DFT results

CaTeBrF (P4/nmm, tetragonal) / r²SCAN+rVV10, from the optical spectrum / free-carrier plasma energy 3.70 eV
ScBC (Cmcm, orthorhombic) / r²SCAN+rVV10 / computed electronic band gap 0.00 eV
Zn2PtTi (F-43m, cubic) / r²SCAN / net spin moment 0.00 Bohr magnetons per atom
HgBeSc2 (Fm-3m, cubic) / PBEsol / formation enthalpy -0.22 eV atom⁻¹
Pb2OF2 (P42/mcm, tetragonal) / r²SCAN+rVV10 / volume per atom 19.9 Å³/atom [expt.: Pb2OF2 (P42/nmc): volume 19.02 Å³/atom (diffraction)]
MnSbO4 (Cmmm) / HSE06 / computed electronic band gap 3.39 eV
Ba3In2P4 (C2/c) / r²SCAN+rVV10 / volume per atom 29.9 Å³/atom
rhombohedral Bi2Te3 (R-3m, rhombohedral) / r²SCAN+rVV10 / total (electronic + ionic) dielectric constant 74.1 [expt.: static permittivity 75 (along c)]
SnI2Cl6 (Imm2, orthorhombic) / rev-vdW-DF2 / formation enthalpy -0.64 eV atom⁻¹
Al6Ti2SiC (R-3m, rhombohedral) / r²SCAN / net spin moment 0.00 Bohr magnetons per atom
Li3Sn3AsP2 (P31m) / r²SCAN / formation enthalpy -0.36 eV atom⁻¹
Sc4Se4S (P-1, triclinic) / r²SCAN / formation enthalpy -2.00 eV atom⁻¹